Computed values

Within r²SCAN, Zr2CrAu in Fm-3m (on the lattice of Zr2MoAu) is found to have a net spin moment of 0.51 μ_B/atom.
Within HSE, Fe5Al4Si in P4/mmm (+3% biaxial strain in the (110) plane) (remark: doubtful: the cell isn't fully relaxed) is found to have a net spin moment of 0.79 μ_B/atom.
Within HSE, Fe10SiGe in C2/m is found to have a net spin moment of 2.35 μ_B/atom.
Within mBEEF, Gd3GaO6 in Cm is found to have a net spin moment of 2.10 μ_B/atom.
MnPt2Ga in Fm-3m was studied in GGA-PBEsol, where its net spin moment equals 1.01 μ_B/atom.
NiPtF6 in R-3 was studied in AM05, where its net spin moment equals 0.25 μ_B/atom. When NiPtF6 (R-3) is measured, the saturation moment per atom is 0.136 μB (LiSbF6 type, 4.2 K, magnetization vs 1/H).
HfTi3Zn2 in P-3m1 was studied in GGA-PBEsol (remark: doubtful), where its net spin moment equals 0.14 μ_B/atom.
Within r2SCAN+rVV10, Cu3AlNi2 in P3m1 (on the lattice of Ru3AlNi2) is found to have a net spin moment of 0.19 μ_B/atom.
Cs2BaMnBr6 in P-3m1 (on the lattice of Cs2SrMnBr6) was studied in MGGAC, where its net spin moment equals 0.50 μ_B/atom.
CrPt4 in I4/m was studied in HSE (remark: not the ground state), where its net spin moment equals 0.58 μ_B/atom.
Within LDA, RuCo2Ag in P3m1 (at 6 GPa) is found to have a net spin moment of 0.69 μ_B/atom.
Within LDA, Mn2InSbO6 in R3 (on the lattice of Mg2InSbO6) is found to have a net spin moment of 1.00 μ_B/atom.
Rb2CrH5 in P4/mmm was studied in r²SCAN (remark: not the ground state), where its net spin moment equals 0.38 μ_B/atom.
PdNi2Al in P4/mmm was studied in r2SCAN+SOC, where its net spin moment equals 0.20 μ_B/atom.
Within LDA+U, RbCrF6 in R-3 (-1.2% biaxial strain in the (0001) plane) is found to have a net spin moment of 0.12 μ_B/atom.
Within PBEsol+SOC, ScMnAu4 in P4/mmm is found to have a net spin moment of 0.64 μ_B/atom.
Within GGA-PBEsol, Hf2MnFeRu4 in I4/mmm is found to have a net spin moment of 0.89 μ_B/atom.
Within GGA-PBEsol, Sc2ZrTiAg8 in I4/mmm is found to have a net spin moment of 0.08 μ_B/atom.
Ta3Ti2CN4 in P-6m2 (on the lattice of Ta3V2CN4) was studied in GGA-PBEsol, where its net spin moment equals 0.02 μ_B/atom.
CrNi5 in Cmmm was studied in r2SCAN+rVV10, where its net spin moment equals 0.83 μ_B/atom.
Within TM, TiFeO3 in Amm2 is found to have a net spin moment of 0.80 μ_B/atom.
Within HISS, FeCo2Pt in P4/mmm (remark: doubtful: it relaxed to a cell whose proportions differ from the given one's by over 8%) is found to have a net spin moment of 1.86 μ_B/atom.
Within r²SCAN, MnIr2Al in Fm-3m (on the lattice of MnCo2Al) is found to have a net spin moment of 1.00 μ_B/atom.
Within GGA-PBEsol, Heusler MnCo2Si (-1% biaxial strain in the (001) plane) is found to have a net spin moment of 1.25 μ_B/atom. In experiments on unstrained MnCo2Si (L2_1 full Heusler, Fm-3m), the saturation moment per atom is 1.275 μB.
Within v2-sregTM, L10 MnPd in P4/mmm (+1% uniaxial strain along [001]) is found to have a net spin moment of 0.00 μ_B/atom.
NbMo2CrO6 in R3 (on the lattice of VMo2CrO6) was studied in GGA-PBEsol, where its net spin moment equals 0.02 μ_B/atom.
Within BLYP+SOC, L12 TiCo3 in Pm-3m (+2.4% biaxial strain in the (110) plane, other dimensions held) is found to have a net spin moment of 0.68 μ_B/atom.
hcp Co in P63/mmc (+2% uniaxial strain along [1-100], other dimensions held) was studied in HSE (remark: doubtful: it relaxed to a cell whose proportions differ from the given one's by over 8%), where its net spin moment equals 2.15 μ_B/atom. Experimentally, unstrained Co (P63/mmc) has a saturation moment per atom of 1.7 μB (bulk).
Within HSE, MnAu5 in P-62m (at 9 GPa) is found to have a net spin moment of 0.76 μ_B/atom.
Within AM05+SOC, titanium nitride in P-6m2 is found to have a net spin moment of 0.21 μ_B/atom.
CaV2O5 in Pmmn was studied in HSE, where its net spin moment equals 0.00 μ_B/atom.
CoPt4 in I4/m was studied in r²SCAN, where its net spin moment equals 0.74 μ_B/atom.